Simulation summary

At the GGA-PBEsol level, rhombohedral potassium thallium strontium bromide (KTlSr2Br6) in R3, no. 146 shows a volume of 37.6 Å3/atom.
According to r²SCAN, orthorhombic B3NP2 in Imm2, no. 44 (uniaxial strain ε = +3.6% along [001]) has a volume of 9.8 Å3/atom.
According to GGA-PBEsol, HgSb2S4 in C2/m has a volume of 24.2 Å3/atom.
At the r2SCAN+rVV10 level, tetragonal V-Cr compound V2Cr3 in I4/mmm, no. 139 (biaxially strained by -0.5% in the (110) plane) shows a volume of 11.8 Å3/atom.
Measurements on YIr2B2 (Fddd) find a volume of 14.40 Å³/atom (diffraction). According to HSE12s, orthorhombic yttrium iridium boride (YIr2B2) in Fddd, no. 70 has a volume of 14.3 Å3/atom.
According to r²SCAN, orthorhombic lanthanum nickel manganese germanide (LaNiMnGe2) in F222, no. 22 has a volume of 18.4 Å3/atom.
Experimentally, NbN (P-6m2) has a volume of 10.44 Å³/atom (diffraction). At the PET-MAD-S 1.6 (machine-learned potential) level, WC-type NbN shows a volume of 11.0 Å3/atom.
At the PET-OMat-S (machine-learned potential) level, Ba3FeBi2O9 in P-3m1 (at 3 GPa) shows a volume of 15.2 Å3/atom.